DFT (PBEsol) predicts that AgNaBeF4 in P63 has a theoretical band gap of 2.44 eV.
PET-OMat-S (machine-learned potential) predicts that ferruccite (NaBF4) in Cmcm (+2% isotropic strain within the (001) plane) has a volume of 13.1 Å³/atom. As measured, unstrained NaBF4 (Cmcm) has a volume of 12.11 Å³/atom (diffraction).
DFT (LDA) gives In3GaTe2Se2 in P3m1 (remark: doubtful: it includes the strain energy of another functional's geometry) an energy of formation of -0.34 eV/atom.
DFT (PBEsol) gives BaTiO2Te in I4mm an energy of formation of -2.20 eV/atom.
r²SCAN+rVV10 predicts that RbKAl2Br8 in Cmmm (remark: without LO-TO splitting) has a top optical phonon of 328 cm-1.
DFT (PBEsol) predicts that B2 LaHg (+1.5% isotropic strain within the (001) plane) has a volume of 28.5 Å³/atom. In experiments on unstrained LaHg (Pm-3m), the volume is 28.25 Å³/atom (diffraction).
PBE+U predicts that CuFePO4 in Pnma has a net moment of 0.57 μB/atom.
MEAM (force field) gives Ti3Ni3Al2 in Pm (+2% isotropic strain within the (001) plane) an energy relative to the unstrained cell of 7.639 meV/atom and a mean in-plane stress, positive in tension of 4.314 GPa.
r²SCAN+rVV10 predicts that SbBN2 in R3m has a density of states within about 0.2 eV of the Fermi level of 0.210 states/eV per atom and a mean Fermi velocity of 5.255 10⁵ m/s.
PET-OMAD-S (machine-learned potential) gives RbC8 in Fddd a volume of 13.2 Å³/atom.
GFN1-xTB (tight binding) gives hcp Cu a volume of 14.0 Å³/atom. In the lab, Cu (Fm-3m) shows a volume of 11.83 Å³/atom (diffraction).
PET-OMAD-S (machine-learned potential) predicts that SnSi2C3 in P3m1 (-1% isotropic strain within the (0001) plane) has an energy relative to the unstrained cell of 3.198 meV/atom and a mean in-plane stress, positive in tension of -4.281 GPa.
DFT (PBE) gives Ti2Cd in I4/mmm a resistivity times mean free path, ρλ (in the basal plane) of 15.80 10⁻¹⁶ Ω m² and a resistivity times mean free path, ρλ (along c) of 29.60 10⁻¹⁶ Ω m².
DFT (PBEsol) predicts that 8H-SiC in P63mc has a hole mass (harmonic mean over directions) of 0.630 m_e. As measured, SiC (alpha, wurtzite, P63mc) has a hole mass of 1 m_e (300 K).
PET-OMAD-S (machine-learned potential) gives Zn4TeSe3 in P-43m a longitudinal speed of sound in a polycrystal of 4.142 km/s, a transverse speed of sound in a polycrystal of 2.208 km/s and an elastic Debye temperature of 255.5 K.
PET-OMat-S (machine-learned potential) gives SiTa in I-4m2 a volume of 16.8 Å³/atom.
DFT (PBEsol) predicts that an isolated sheet of HfSnSe2Te2 has a density of states within about 0.2 eV of the Fermi level of 0.251 states/eV per atom.
DFT (PBEsol) gives wurtzite SiGe in P63mc (+2.4% biaxial strain in the (10-10) plane, other dimensions held) a mean distance to the nearest neighbour of 2.424 Å, a shortest distance from Si to its first shell of neighbours of 2.424 Å and a longest distance from Si to its first shell of neighbours of 2.469 Å.
optB88-vdW predicts that TiSO5 in Pnma (at 4.5 GPa) has a theoretical band gap of 2.22 eV.
DFT (PBEsol) gives NbFe6Sn6 in P6/mmm a theoretical band gap of 0.00 eV.
DFT (r2SCAN) gives Cd4S2SeTe in P3m1 a volume of 28.6 Å³/atom.
DFT (r2SCAN) gives PdAu4Cu3Sn4 in C2/m (-2.4% uniaxial strain along [001]) a lattice constant a of 5.844 Å, a lattice constant b of 13.13 Å, a lattice constant c of 5.682 Å, a density of 11.90 g/cm³, a mean distance to the nearest neighbour of 2.701 Å and a shortest distance from Cu to its first shell of neighbours of 2.651 Å.
RPBE predicts that CdZnSSe in P3m1 (remark: without LO-TO splitting) has a top optical phonon of 268 cm-1.
DFT (PBEsol) gives α-LiFePO4 (ε_[100] = +0.5%, uniaxial) (remark: not the ground state) a largest spin moment on one atom of 3.584 μB, an energy relative to the unstrained cell of 0.035 meV/atom and a uniaxial stress, positive in tension of 0.548 GPa. Measurements on unstrained LiFePO4 (olivine, orthorhombic, Pnma) find an ordered moment of 4.09 μB (for Fe, quoted from earlier work).
PET-OMAD-S+D3(BJ) (machine-learned potential) gives Cd3Se2Te in Cmc21 (-2.4% uniaxial strain along [100]) an energy relative to the unstrained cell of 2.119 meV/atom and a uniaxial stress, positive in tension of -0.960 GPa.
SevenNet-0 (machine-learned potential) predicts that Ba in Im-3m has an elastic constant C11 of -6.69 GPa, an elastic constant C12 of 16.97 GPa and an elastic constant C44 of 16.18 GPa. Experimentally, it has a C11 of 12.6 GPa (single crystal), a C12 of 8 GPa (single crystal) and a C44 of 9.5 GPa (300 K, inelastic neutron scattering).
LAK predicts that Ir3Te5Se in Cm has a theoretical band gap of 0.00 eV.
PET-MAD-S 1.6 (machine-learned potential) predicts that Ti4W3IrSi8 in Pm (ε_[010] = +2%, uniaxial) (remark: doubtful: it relaxed to a cell whose proportions differ from the given one's by over 8%) has an energy relative to the unstrained cell of 1.169 meV/atom and a uniaxial stress, positive in tension of 1.111 GPa.
HSE06@PBE predicts that InAl2B3N6 in Amm2 has a theoretical smallest direct gap of 2.981 eV.
DFT (PBE) predicts that FeNiB2 in Pmn21 (+6.75% shear strain between [001] and [010]) has a mean distance to the nearest neighbour of 1.955 Å, a shortest distance from B to its first shell of neighbours of 1.833 Å and a longest distance from B to its first shell of neighbours of 2.237 Å.
SCAN gives InBAsSb in R3m a density of states within about 0.2 eV of the Fermi level of 0.342 states/eV per atom and a mean Fermi velocity of 9.409 10⁵ m/s.
MACE-MPA-0 (machine-learned potential) gives NaAuTe in P63/mmc (under uniaxial strain of +1% in the [0001] direction, other dimensions fixed) (remark: without LO-TO splitting) a top optical phonon of 141 cm-1.